DFT results

La₈SiSb₅ in I4̄; r2SCAN+rVV10; formation enthalpy -1.24 eV atom⁻¹
PdNiCuO₄ in Imma; r2SCAN+U; formation enthalpy -0.82 eV atom⁻¹
Ga₂VTa₈ in C2/m; DFT (r2SCAN); formation enthalpy -0.09 eV atom⁻¹
Ga₈NiCo₂ in Cmmm; DFT (r2SCAN); formation enthalpy -0.17 eV atom⁻¹
Mn3Cr2O8 in C2/m; r2SCAN+U; formation enthalpy -2.07 eV atom⁻¹
Sn₄Mn₄Nd₃ in Immm; DFT (r2SCAN); formation enthalpy -0.54 eV atom⁻¹
Ac₂YRb₃Se₆ in C2/m; r2SCAN+rVV10; formation enthalpy -2.06 eV atom⁻¹
HgNaBr₃ in P1̄; r2SCAN+rVV10; formation enthalpy -1.01 eV atom⁻¹
Pt₃Pd₄Rh in Pmm2; DFT (r2SCAN); formation enthalpy -0.01 eV atom⁻¹
AsS in Pbcn; r2SCAN+rVV10; formation enthalpy -0.14 eV atom⁻¹ [measured: AsS (realgar (β)): formation enthalpy = -33.6 kJ/mol (298 K)]
ZnTeF₆ in R3̄; DFT (r2SCAN); formation enthalpy -2.26 eV atom⁻¹
NiTaHf₂ in P4/mmm; DFT (r2SCAN); formation enthalpy -0.16 eV atom⁻¹
Sr2MnTe2F2 in P-4m2; DFT (r2SCAN); formation enthalpy -2.57 eV atom⁻¹
UAgFrSe₃ in Cmcm; r2SCAN+rVV10; formation enthalpy -1.28 eV atom⁻¹
AlRb₂HF₄ in P4/mmm; DFT (r2SCAN); formation enthalpy -2.86 eV atom⁻¹
V₃Ti₃N in Fd3̄m; DFT (r2SCAN); formation enthalpy -0.55 eV atom⁻¹
MnSrNaH₆ in F4̄3m; DFT (r2SCAN); formation enthalpy -0.35 eV atom⁻¹
NbPd9Al2 in P4/mmm; DFT (r2SCAN); formation enthalpy -0.59 eV atom⁻¹
TaV2Ga in P4/mmm; DFT (r2SCAN); formation enthalpy -0.24 eV atom⁻¹
FrInH4 in I41/amd; DFT (r2SCAN); formation enthalpy -0.13 eV atom⁻¹
Ir₁₂Rh₃Mn in P4/mmm; DFT (r2SCAN); formation enthalpy -0.06 eV atom⁻¹
La₂Ge₂Se in R3̄m; r2SCAN+rVV10; formation enthalpy -1.40 eV atom⁻¹
barite-type CaSO₄; DFT (r2SCAN); formation enthalpy -2.35 eV atom⁻¹ [measured: CaSO4 (Cmcm): formation enthalpy = -1432.7 kJ/mol (298 K)]
VRaS₃ in Cmc2₁; DFT (r2SCAN); formation enthalpy -1.64 eV atom⁻¹
Sn₆Ni₅Mg₄ in R3m; DFT (r2SCAN); formation enthalpy -0.24 eV atom⁻¹
CaY2Cu4Ga2 in C2/m; DFT (r2SCAN); formation enthalpy -0.37 eV atom⁻¹
CoPdGe4 in R-3m; DFT (r2SCAN); formation enthalpy -0.07 eV atom⁻¹
MnTl₃Na₃I₈ in R3̄m; r2SCAN+U+rVV10; formation enthalpy -1.01 eV atom⁻¹
EuLi₄N₂ in I4₁/amd; DFT (r2SCAN); formation enthalpy -0.59 eV atom⁻¹
C₄H₄N₆O₂ in P2₁/c; r2SCAN+rVV10; formation enthalpy -0.16 eV atom⁻¹
Ni8GaAs2 in Immm; DFT (r2SCAN); formation enthalpy -0.21 eV atom⁻¹
C₂H₂O₄ in P2₁/c; r2SCAN+rVV10; formation enthalpy -1.08 eV atom⁻¹ [measured: formation enthalpy = -827.5 kJ/mol (powder, 298.15 K, solution calorimetry)]